DFT results

When monoclinic C2H6Zn (P2_1/c) (pressure: 2 GPa) is calculated with GW (G0W0@r2SCAN), the calculated band-gap energy is 6.3 eV.
When Ca2Ir2Al (Immm) is calculated with WC, the calculated band-gap energy is 0.0 eV.
We ran HSE12 on tetragonal FePdSb (P4/nmm) (90° spiral magnetic order) and found that its calculated band-gap energy is 0.0 eV.
When L12 TiPd3 (biaxially strained by -2.4% in the (111) plane) is calculated with HSE, the calculated band-gap energy is 0.0 eV.
We ran HSE on rhombohedral Ga3AlBN5 (R3m) and found that its calculated band-gap energy is 3.8 eV.
When γ′-Pt3Al (biaxially strained by -1.6% in the (110) plane) is calculated with GGA-PBEsol, the calculated band-gap energy is 0.0 eV.
We ran mBEEF on tetragonal LuAgS2 (I4_1md) (pressure: 1.5 GPa) and found that its calculated band-gap energy is 1.5 eV.
We ran HSE on orthorhombic Cs2Mg2Zn6As3P3 (Fmm2) (ordering with Fmm2 symmetry, 47% of pairs unlike) and found that its calculated band-gap energy is 1.1 eV.
When orthorhombic Li5AgCu (Imm2) is calculated with HISS, the calculated band-gap energy is 0.0 eV.
When monoclinic C2H6Cd (P2_1/c) (pressure: 1 GPa) is calculated with HSE06+D3, the calculated band-gap energy is 4.9 eV.
When tetragonal Y2Ge2O7 is calculated with r2SCAN+D3(BJ)-ATM, the calculated band-gap energy is 4.7 eV.
We ran evGW0@r2SCAN on orthorhombic antiperovskite Ca3SiO (Pnma) (pressure: 3 GPa) and found that its calculated band-gap energy is 0.8 eV. Experimentally, Ca3SiO (Pnma) at ambient pressure has a band gap of 0.87 eV (powder, diffuse reflectance).
When rhombohedral LuAlO3 (R3m) (lattice fixed to that of BiAlO3) is calculated with HSE, the calculated band-gap energy is 5.0 eV.
When trigonal Sn3Ge2C7 (P3m1) is calculated with DFT-LDA, the calculated band-gap energy is 0.0 eV.
When tetragonal SrFe2Se4 (I4/m) (biaxially strained by +0.8% in the (001) plane) is calculated with HSE, the calculated band-gap energy is 0.0 eV.
We ran HSEsol on W2Ru5Ni (Amm2) and found that its calculated band-gap energy is 0.0 eV.
When tetragonal Mg2AgAlTe4 (I-42m) is calculated with DD-r2SCANH, the calculated band-gap energy is 3.0 eV.
When A-type Y2O3 (uniaxial strain ∥ [1-100]: -2.4%) is calculated with HSE, the calculated band-gap energy is 5.8 eV. In the lab, unstrained Y2O3 (Ia-3) shows a band gap of 5.6 eV (approximate value).
When orthorhombic BaSrNi2Zn2Ge4 (C222) is calculated with HSE, the calculated band-gap energy is 0.0 eV.
When monoclinic CrRh2Se4 (C2/m) (120° spiral magnetic order) is calculated with GGA-PBEsol, the calculated band-gap energy is 0.0 eV.
When orthorhombic CaHF (Pmmn) is calculated with GGA-PBEsol, the calculated band-gap energy is 2.4 eV.
When C6H14N4O4Te2 (P-1) (at 1 GPa) is calculated with r2SCAN+SOC, the calculated band-gap energy is 1.6 eV.
When triclinic C10H4N2S2 (P-1) (biaxially strained by -0.5% in the (010) plane) is calculated with HSE06+D3, the calculated band-gap energy is 2.7 eV.
We ran evGW0@r2SCAN on triclinic KNbI5Cl (P1) and found that its calculated band-gap energy is 1.9 eV.
We ran r2SCANh on tetragonal Hf2ZrTiO8 (P-42m) and found that its calculated band-gap energy is 4.8 eV.
We ran revTPSS on Pu2C3-type Y2C3 and found that its calculated band-gap energy is 0.0 eV. In the lab, it shows a band gap of 0 eV (Pu2C3 type, a metal, no gap).
We ran GGA-PBEsol on Y3Ni2MnAl3 (P-62m) (spins up-up-down) and found that its calculated band-gap energy is 0.0 eV.
We ran SCAN0 on trigonal KMnVF6 (P312) (biaxially strained by -3% in the (0001) plane) and found that its calculated band-gap energy is 5.0 eV.
When pyrite-type SiO2 is calculated with HSE, the calculated band-gap energy is 6.6 eV. In the lab, SiO2 (hexagonal, P3121) shows a band gap of 8.9 eV (direct).
We ran DFT-LDA on Cd2HgS2Te (Cm) and found that its calculated band-gap energy is 0.0 eV.
When tetragonal TaNi2Zn3 (P4/mmm) is calculated with HSE, the calculated band-gap energy is 0.0 eV.
We ran r²SCAN on tetragonal PdHgIn4 (P4/mmm) (lattice fixed to that of PdZnIn4) and found that its calculated band-gap energy is 0.0 eV.